{"formula": "PbTe", "sg": "P63/mmc", "xc": "PBEsol", "volume [Å3/atom]": 33.9, "experimental value": "PbTe (Fm-3m): volume = 33.90 Å³/atom (diffraction)"}
{"formula": "VNi", "sg": "P2_1/m, no. 11", "case": "+0.8% strain applied along the [010] axis", "xc": "OFR2", "volume [Å3/atom]": 11.6}
{"formula": "LaLu3N2Se2F2", "sg": "Cm, no. 8", "xc": "PET-MAD-S 1.6 (machine-learned potential)", "volume [Å3/atom]": 18.9}
{"formula": "NiAl3", "sg": "Cmcm, no. 63", "xc": "HSE06", "volume [Å3/atom]": 14.4}
{"formula": "Gd3Na2InS6", "sg": "C2/m, no. 12", "xc": "SevenNet-0 (machine-learned potential)", "volume [Å3/atom]": 24.6}
{"formula": "Zr2AuZn", "sg": "P4/mmm, no. 123", "xc": "PET-OMat-S (machine-learned potential)", "volume [Å3/atom]": 19.2}
{"formula": "Pd5Sn", "sg": "C2/m", "case": "+3% biaxial strain in the (010) plane", "xc": "PBEsol", "volume [Å3/atom]": 15.5}
{"formula": "Sr2Ni2Ru2Si3Ge", "sg": "C2, no. 5", "case": "+0.75% (001) biaxial strain", "xc": "PBEsol", "volume [Å3/atom]": 17.3}
{"formula": "InGaS2", "sg": "P2_1/m, no. 11", "xc": "r2SCAN", "volume [Å3/atom]": 28.3}
{"formula": "Ca4Sn3As5", "sg": "Cm, no. 8", "xc": "HSE06", "volume [Å3/atom]": 25.0}
{"formula": "Hg4SSe3", "sg": "Cm, no. 8", "xc": "r2SCAN", "volume [Å3/atom]": 28.6}
{"formula": "Y4Au3Li", "sg": "P4/mmm", "xc": "r2SCAN", "volume [Å3/atom]": 23.8}
{"formula": "Mg2Cd3Te5", "sg": "I-4m2, no. 119", "xc": "r2SCAN+D3(BJ)", "volume [Å3/atom]": 34.0}
{"formula": "Mo4C3Si", "sg": "Pmm2, no. 25", "xc": "SevenNet-l3i5 (machine-learned potential)", "volume [Å3/atom]": 11.5}
{"formula": "InGa4As2Sb3", "sg": "Imm2, no. 44", "case": "-1% (001) biaxial strain", "xc": "MACE-MPA-0+D3(BJ) (machine-learned potential)", "volume [Å3/atom]": 27.2}
{"formula": "In3N2", "sg": "R-3m, no. 166", "xc": "vdW-DF3-opt1", "volume [Å3/atom]": 15.3}